Calculated properties

We ran HSE06 hybrid DFT on PuIn2 [Cmmm, orthorhombic] (under biaxial strain of +2.25% in the (100) plane) (remark: not the ground state) and found that its total magnetic moment per atom is 0.00 Bohr magnetons per atom.

We ran r2SCAN0 on β-GaS (uniaxial [11-20] strain of +1.5%, laterally clamped) and found that its calculated energy band gap is 3.27 eV. Experimentally, unstrained GaS (2H beta layered hexagonal, P63/mmc) has a band gap of 2.58 eV (300 K, optical absorption).

When Sc2RuPd [Fm-3m, cubic] is calculated with DFT (PBEsol), the volume is 16.5 Å3/atom.

We ran HSE06 hybrid DFT on D022 TaPd3 and found that its calculated energy band gap is 0.00 eV.